With DFT (PBE), we obtain for orthorhombic PtSi (Pnma) (-1.2% biaxial strain in the (001) plane) a DOS near E_F (about ±0.2 eV) of 0.254 states/eV per atom, a strain energy of 3.849 meV per atom and a mean in-plane normal stress in the tension-positive convention of -3.145 GPa. With DFT-LDA, we obtain for BiClTe (P6_3mc, #186) (+4.5% isotropic strain within the (0001) plane) (remark: doubtful) a mean high-frequency relative permittivity of 10.51 and a static refractive index n(0) averaged over directions of 3.242. In experiments on Fe (Fm-3m), the C11 is 154 GPa (fcc, 1428 K) and the C12 is 122 GPa (fcc, 1428 K). In experiments on Fe (Im-3m), the longitudinal speed of sound is 5950 m/s (polycrystal, electrolytic). In experiments on Fe (α, Im-3m), the Poisson's ratio is 0.29 (298 K). With DFT (PBE), we obtain for fcc Fe (remark: not the ground state; doubtful) a DOS near E_F (about ±0.2 eV) of 1.480 states/eV per atom, an elastic modulus C11 of 334.9 GPa, an elastic modulus C12 of 148.8 GPa, a ν_H of 0.230 and an isotropic aggregate V_P of 6.706 km s⁻¹. Calculations on GaAlAsSb (R3m) with DFT (r2SCAN) (remark: doubtful: it includes the strain energy of another functional's geometry) yield a heat of formation of -0.38 eV atom⁻¹. Calculations on AsGaInSb (Pmm2, #25) (+1.5% isotropic strain within the (001) plane) with LAK yield a V/N of 30.9 A^3/atom. Calculations on AlIn2N3 (Cmc2_1, #36) with DFT (PBE) yield a calculated E_gap of 0.88 eV. With DFT-LDA, we obtain for GeO4Zr (P-4m2, #115) (remark: doubtful) a mean high-frequency relative permittivity of 5.977 and a static refractive index n(0) averaged over directions of 2.445. With Stillinger-Weber (force field), we obtain for HgS2Zn (P-4m2, #115) (+1.5% [100] uniaxial strain) a lowest optical phonon frequency at Γ (imaginary shown as negative) of 91.99 cm-1. With optB86b-vdW, we obtain for BiAlO3 (R32) a directional harmonic mean hole mass ⟨1/m_h*⟩⁻¹ of 0.965 mₑ. Calculations on Al2InN3 (P3m1, #156) with DFT (r2SCAN) (remark: without LO-TO splitting) yield a highest Γ-point phonon frequency of 801 cm-1. Calculations on a 2D sheet of Bi2S3 with rVV10 yield a calculated direct gap E_g,dir of 1.473 eV. Calculations on C3W2Zr2 (R3m, #160) with WC yield a DOS near E_F (about ±0.2 eV) of 0.443 states/eV per atom. With SCAN, we obtain for CaO6SrZr2 (Cmmm, #65) a calculated direct gap E_g,dir of 3.883 eV. With DFT (PBEsol), we obtain for Ba2YGaS5 (Cmc21) (-1.5% biaxial strain in the (010) plane) a longest S bond length in the first coordination shell of 2.663 Å and an out-of-plane strain ε_⊥ for the (010) orientation of 1.980 %. In the lab, Cr2MnO4 (Fd-3m) shows a volume of 10.72 Å³/atom (diffraction). Calculations on Cr2MnO4 (I4_1/amd, #141) with PBE+U yield a V/N of 11.3 A^3/atom. With PW91+U, we obtain for O8Ti3V (C2/m, #12) (+0.75% isotropic strain within the (100) plane) a magnetization M of 0.08 μB per atom. With MACE-MPA-0 (machine-learned potential), we obtain for Au3Cu2Pd2Si3 (P2/m, #10) (+1.6% [010] uniaxial strain) a strain energy of 0.704 meV per atom and a uniaxial stress σ (positive in tension) of 0.835 GPa. Calculations on Si2TaTi (Pmm2, #25) with RPBE (remark: doubtful: it includes the strain energy of another functional's geometry) yield a heat of formation of -0.34 eV atom⁻¹. With DFT (PBEsol), we obtain for O3PbZr (P4mm, #99) (-2% isotropic strain within the (001) plane) an out-of-plane strain ε_⊥ for the (001) orientation of 2.717 %. With DFT (PBE), we obtain for NaNbSe3 (R3c, #161) a heat of formation of -0.73 eV atom⁻¹. Calculations on AuCrTe2 (P-3m1, #164) with PET-OMat-S (machine-learned potential) yield an elastic modulus C11 of 86.66 GPa, an elastic modulus C12 of 55.35 GPa, an elastic modulus C13 of 51.17 GPa, an elastic modulus C33 of 82.64 GPa and an elastic modulus C44 of 2.34 GPa. With PBE+D3(BJ), we obtain for Sn3Sr (Pm-3m, #221) a bulk modulus B of 44 GPa. Calculations on AuCdIn8 (C222, #21) with DFT (r2SCAN) (remark: doubtful: it includes the strain energy of another functional's geometry) yield a heat of formation of -0.06 eV atom⁻¹. Calculations on MoN2Zr (P-3m1, #164) (+0.5% isotropic strain within the (11-20) plane) with DFT (PBE) yield an out-of-plane strain ε_⊥ for the (11-20) orientation of -0.327 %.